First-principles data

compound	symmetry	case	functional	result	expt.
Li2VO2N	Imm2	-	HSE	theoretical minimum direct energy gap 3.97 eV	-
ThMgAsN	P4/nmm	-	HSE	magnetic moment 0.00 μB/atom	-
CaAl2Te4	P4/nbm	-	r2SCAN+rVV10	ρ 4.57 g/cm3; energy above the convex hull of competing phases 9 meV/atom; cohesive energy per atom 3.72 eV atom⁻¹	-
SrAl2H2	P-3m1	-	r²SCAN	atomic volume 16.9 A^3/atom	volume 16.75 Å³/atom (diffraction)
ThAu2Ga2	I4/mmm	element: Au	PBEsol, harmonic	softest optical mode frequency at q = 0 in GGA-PBEsol (negative if unstable) 36 cm^-1; highest zone-centre vibrational frequency in PBEsol neglecting LO–TO splitting 191 cm^-1; lowest cell-doubling zone-boundary phonon frequency from PBEsol (imaginary frequencies given as negative) 27 cm^-1; PBEsol frequency of the most unstable phonon mode (negative, or 0 if no mode is unstable) 0 cm^-1; upper edge of the PBEsol phonon spectrum 212 cm^-1; average phonon frequency (PBEsol) 111 cm^-1	-
SrPbI4	Pmc21	-	r2SCAN+rVV10	εs 23.9	-
strontium tetrafluoroborate	I4/m	-	r²SCAN	ρ 2.48 g/cm3; cohesive energy per atom 5.40 eV atom⁻¹	-
TlCrGeS4	P2/m	double counting: following, kelvin: 600	PBEsol+DMFT at 600 K	spectral weight on magnetic ions normalised to the total at the poorer edge of the DMFT energy gap, assigned 0 if there is no gap or a broad band sets it 33 %	-
ScTaS4	P2/m	-	r2SCAN+rVV10	ρ 4.63 g/cm3; energy above the convex hull of competing phases 18 meV/atom; cohesive energy per atom 5.67 eV atom⁻¹	-
Zn2Ga2Te5	Imm2	temperature: 300, grain: 50	Boltzmann equation in PET-MAD (on a structure that the potential relaxed and DFT didn't)	cutoff MFP giving half of the total lattice thermal conductivity at 300 K by the BTE with a machine-learned force field 74.3 nm; κl,avg (grain size 50 nm, 300 K, MLIP-BTE) 2.3 W/(m·K)	-
Rb2AgBiBr6	Fm-3m	-	HSE	theoretical energy band gap 2.05 eV	-
tungsten tetrachloride oxide	I4	-	r²SCAN	optical permittivity ε_opt 3.94	-
Cs2SnGe3O9	P63/m	-	HSE	theoretical energy band gap 4.80 eV	-
ScIn2Sn2	Cmmm	-	GGA-PBE	atomic volume 25.4 A^3/atom	-
SrTl2Bi	P4/mmm	-	r²SCAN	ρ 9.13 g/cm3; energy above the convex hull of competing phases 22 meV/atom; cohesive energy per atom 2.55 eV atom⁻¹; DOS at EF 0.31 per eV per atom	-
LiTiRhSn	F-43m	-	r²SCAN	formation energy -0.72 eV atom⁻¹	-